Within PET-OMat-S+D3(BJ) (machine-learned potential), tetragonal TaSbO$_{5}$ (I4mm, No. 107) (remark: without LO-TO splitting) is found to have a maximum zone-center phonon frequency (no LO-TO splitting) of 1002 cm-1.

rhombohedral InGaPAs (R3m, No. 160) was studied in GGA-PBE (remark: without LO-TO splitting), where its maximum zone-center phonon frequency (no LO-TO splitting) equals 308 cm-1.

Within r²SCAN+D3(BJ)-ATM, MoSeTe (R3m) (+4.5% shear strain between [1-100] and [0001]) (remark: without LO-TO splitting) is found to have a maximum zone-center phonon frequency (no LO-TO splitting) of 323 cm-1.

Within PET-OMat-S (machine-learned potential), hexagonal CoP$_{6}$Te$_{2}$ (P-62m, No. 189) (remark: doubtful: it relaxed to a cell whose proportions differ from the given one's by over 8%; without LO-TO splitting) is found to have a maximum zone-center phonon frequency (no LO-TO splitting) of 376 cm-1.

As measured, LiI (Fm-3m) has a highest zone-centre phonon of 144 cm⁻¹ (film, far-infrared transmission). hexagonal lithium iodide was studied in GGA-PBEsol (remark: without LO-TO splitting), where its maximum zone-center phonon frequency (no LO-TO splitting) equals 304 cm-1.

Within GGA-PBEsol, InAlO3 (R-3c) (on the lattice of YAlO3) (remark: without LO-TO splitting) is found to have a maximum zone-center phonon frequency (no LO-TO splitting) of 690 cm-1.

In experiments on unstrained GaP (F-43m), the highest zone-centre phonon is 364.2 cm⁻¹ (far-infrared ellipsometry). 2H-gallium phosphide (+1.5% biaxial strain parallel to (0001)) was studied in r²SCAN+D3(BJ)-ATM (remark: without LO-TO splitting), where its maximum zone-center phonon frequency (no LO-TO splitting) equals 375 cm-1.

hexagonal SrAuAs (P6$_{3}$/mmc, No. 194) (+3% biaxial strain parallel to (10-10)) was studied in vdW-DF-C09 (remark: without LO-TO splitting), where its maximum zone-center phonon frequency (no LO-TO splitting) equals 170 cm-1.

cubic NaSbF$_{6}$ (sodium hexafluoroantimonate) (Fm-3m, No. 225) (under uniaxial strain of -0.8% in the [110] direction) was studied in GGA-PBEsol (remark: without LO-TO splitting), where its maximum zone-center phonon frequency (no LO-TO splitting) equals 630 cm-1.

monoclinic HfPtSe$_{2}$Te$_{2}$ (P2/m, No. 10) was studied in PBE+D3(BJ) (remark: without LO-TO splitting), where its maximum zone-center phonon frequency (no LO-TO splitting) equals 197 cm-1.

delta-niobium nitride was studied in r²SCAN (remark: without LO-TO splitting), where its maximum zone-center phonon frequency (no LO-TO splitting) equals 385 cm-1.

Within GGA-PBE, hexagonal Be$_{2}$GaN$_{2}$Cl (P-6m2, No. 187) (remark: without LO-TO splitting) is found to have a maximum zone-center phonon frequency (no LO-TO splitting) of 782 cm-1.